Computed values

Within r2SCAN+rVV10, Pu2LaRb3Se6 (C2/m) is found to have an atomic volume of 32.4 Å³/atom.
WNbTaTi (Cmm2) was studied in r²SCAN, where its atomic volume equals 17.1 Å³/atom.
Cs2SrN12 (Cmcm) was studied in r²SCAN, where its atomic volume equals 18.2 Å³/atom. In experiments on it, the volume is 18.13 Å³/atom (diffraction).
V3O4F2 (C2/m) was studied in r2SCAN+U, where its atomic volume equals 10.7 Å³/atom.
Sn2PdRhLa (P4/nmm) was studied in r²SCAN, where its atomic volume equals 22.2 Å³/atom.
MnAg2TlS4 (I-42m) was studied in r²SCAN, where its atomic volume equals 23.2 Å³/atom.
Within r²SCAN, Cu3LaSr (Cmcm) is found to have an atomic volume of 24.2 Å³/atom.
Au4In3Ge (Pmm2) was studied in r²SCAN, where its atomic volume equals 20.5 Å³/atom.
MgMn4O8 (Imm2) was studied in r2SCAN+U, where its atomic volume equals 11.0 Å³/atom.
Sr2MnO3Br (P4/nmm) was studied in r2SCAN+U+rVV10, where its atomic volume equals 16.6 Å³/atom.
Co2TiSc (P4/mmm) was studied in r²SCAN, where its atomic volume equals 14.4 Å³/atom.
Within r²SCAN, MnRu3 (Imm2) is found to have an atomic volume of 13.4 Å³/atom.
Y4Sb3Se (Cmmm) was studied in r2SCAN+rVV10, where its atomic volume equals 28.1 Å³/atom.
Hg2AgBr5 (Cm) was studied in r2SCAN+rVV10, where its atomic volume equals 29.4 Å³/atom.
Within r²SCAN, AuTa3N (Cmcm) is found to have an atomic volume of 15.0 Å³/atom.
Within r2SCAN+rVV10, K4TlAt5 (I4/mmm) is found to have an atomic volume of 45.8 Å³/atom.
Ru4NiY5 (P4/mmm) was studied in r²SCAN, where its atomic volume equals 19.4 Å³/atom.
CrNi4Rh (P-1) was studied in r²SCAN, where its atomic volume equals 11.6 Å³/atom.
CuSb2F12 (P-1) was studied in r2SCAN+U+rVV10, where its atomic volume equals 12.7 Å³/atom.
Within r2SCAN+rVV10, C10H13N5O4 (P21) is found to have an atomic volume of 8.9 Å³/atom.
Within r2SCAN+rVV10, tin ditelluride (I4/mmm) is found to have an atomic volume of 31.4 Å³/atom.
Within r²SCAN, AgPt2Fe (R-3m) is found to have an atomic volume of 15.1 Å³/atom.
Within r²SCAN, FeYC (Imma) is found to have an atomic volume of 15.9 Å³/atom.
Al2MgSr2 (Immm) was studied in r²SCAN, where its atomic volume equals 30.3 Å³/atom.
ScCuSe2 (P3m1) was studied in r²SCAN, where its atomic volume equals 20.9 Å³/atom.
SrFe4Al8 (I4/mmm) was studied in r²SCAN, where its atomic volume equals 15.3 Å³/atom.
Ta2Ni3Ge (P63/mmc) was studied in r²SCAN, where its atomic volume equals 13.2 Å³/atom.
InAg7Mg2Sb2 (Cmmm) was studied in r²SCAN, where its atomic volume equals 19.9 Å³/atom.
Within r²SCAN, ScPt2Au (I4/mmm) is found to have an atomic volume of 16.5 Å³/atom.
Within r²SCAN, Ru2GaGe (Fm-3m) is found to have an atomic volume of 13.5 Å³/atom.